Calculated properties

[r2SCAN+D3(BJ)-ATM+SOC] InB₃P₂As₂ in P3m1: V/N = 15.7 Å³/atom
[PBEsol+D3] Al₃PSb₂ in Imm2: V/N = 25.9 Å³/atom
[PBEsol] Pb₂Pd in I4/mcm: V/N = 22.9 Å³/atom [observed: volume = 22.95 Å³/atom (diffraction)]
[r2SCAN-L] Ti₂TaZrGe₂ in P4mm: V/N = 17.1 Å³/atom
[PET-MAD-S 1.6+D3(BJ) (machine-learned potential)] PtNa₂I₂Br₄ in P1̄: V/N = 29.7 Å³/atom
[r2SCAN] KCsTe in R3̄m: V/N = 52.7 Å³/atom
[LDA] ilmenite magnesium metastannate: V/N = 11.0 Å³/atom
[WC] AgCd₂BaSi in I4mm: V/N = 23.9 Å³/atom